Computed values

compound  symmetry  functional  theoretical band gap [eV]  measured
monoclinic Ag₂MgSiSe₂S₂  C2  HSE06  2.20  -
wolframite-type MgMoO₄  -  DD-r2SCANH with spin-orbit coupling  4.93  MgMoO4 (C2/m): optical gap = 4.97 eV (the energy at which the edge's Urbach tails converge, from 100 to 500 K, by optical absorption, on a single crystal)
cubic Ne₆₃Ag  Fm3̄m  HSE06  1.59  -
Ca3NBr3  P21/m  HSE06  3.77  -
cubic In₂Ge₂O₇  Fd3̄m  HSE06  3.16  In2Ge2O7 (C2/m): band gap = 4.43 eV
Ba2ZnN2  I4/mmm  r2SCANh  1.29  -
Ba2S3  I41md  HSE06  2.63  -
monoclinic ZnGaSnSb₃  Cm  r2SCAN+rVV10  0.19  -